DFT results

Q: What does PBEsol+DMFT give for scandium rhodium copper boride (Sc2Rh4Cu2B) (space group I4/mmm)?
A: The largest local d moment surviving at long times in the paramagnet is 0.033 μ_B, the largest equal-time local magnetic moment of any d shell is 1.168 μ_B and the quasiparticle mass enhancement is 1.080.

Task: estimate the r²SCAN result for Pb4CdS4Se (space group R3m).
Answer: orientationally averaged effective hole mass (harmonic average) 0.248 m0

Q: What does HSE06+BSE give for C10H8N2 (space group P21/c) (under 1.5 GPa)?
A: The exciton binding energy (lowest direct state) is 1.112 eV, the lowest bright exciton energy is 2.924 eV and the index of refraction at 589 nm (excitons included) is 1.997.

As measured, C6H2F4 (P21/c) has a volume of 11.81 Å³/atom (173 K, diffraction).
Q: What does rVV10 give for C6H2F4 (space group P21/c)?
A: The average volume per atom is 10.9 Å3/atom.

Task: estimate the GW (G0W0 from PBE) result for GeO3Si (space group Pm-3m) (in the GeTiO3 lattice).
Answer: theoretical energy band gap 1.88 eV

Task: estimate the MACE-MPA-0 (machine-learned potential) result for the Ta-Zn-In compound TaZnIn2 (space group P4/mmm).
Answer: wavenumber of the lowest-lying optical phonon at the Brillouin zone centre (negative if imaginary) 95.84 cm⁻¹

Q: What does HSE give for calcium silver mercury arsenide (Ca2AgHgAs2) (space group P-6m2)?
A: The theoretical energy band gap is 0.00 eV.

Task: estimate the rMS-RPBEl result for MgMnCoPt (space group F-43m).
Answer: electronic density of states near the Fermi level (within about 0.2 eV) 0.840 states/eV per atom, average band velocity magnitude at EF 2.586 10⁵ m/s, spin polarization near EF -42.75 % and maximum local spin moment 3.617 μ_B

Q: What does r²SCAN give for Ag2GeO4Pb (space group I222) (under 12 GPa)?
A: The average volume per atom is 13.4 Å3/atom.

Task: estimate the GGA-PBEsol result for the Rb-Na-Ag-Bi compound Rb3NaAg2Bi2 (space group Pm).
Answer: wavenumber of the lowest-lying optical phonon at the Brillouin zone centre (negative if imaginary) 39.50 cm⁻¹

Q: What does GGA-PBEsol give for CaO6SeSn (space group P312)?
A: The orientationally averaged effective hole mass (harmonic average) is 3.743 m0, the GH is 53.32 GPa, the polycrystalline Young's modulus (Hill) is 137.3 GPa, the elastic stiffness constant C11 is 249.0 GPa and the elastic stiffness constant C12 is 118.7 GPa.

Q: What does RPA@PBEsol give for titanium cobalt boride (Ti2Co6B) (space group Fm-3m) (remark: doubtful: it includes the strain energy of another functional's geometry)?
A: The formation energy per atom is -0.28 eV per atom.

Task: estimate the SOGGA result for nickel sulfide (Ni3S) (space group C2/m) (under 15 GPa).
Answer: average volume per atom 10.5 Å3/atom

Task: estimate the r²SCAN+D3(BJ)-ATM result for CsMgF3 (space group Pm-3m) (started as I4/mcm).
Answer: average volume per atom 14.6 Å3/atom

Q: What does GGA-PBEsol give for SnGaF5 (space group C2/c)?
A: The optical absorption threshold at 10 per micron is 4.007 eV, the reflectance at 589 nm is 8.304 %, the index of refraction at 589 nm is 1.810, the extinction coefficient k at 589 nm is 0.000, the index of refraction at 193 nm is 1.671 and the extinction coefficient k at 193 nm is 0.842.

Q: What does DFT-LDA give for the Fe-Pt compound Fe7Pt (space group Pmmm) (in the Fe7Ni lattice)?
A: The magnetic moment per atom is 2.12 μ_B/atom.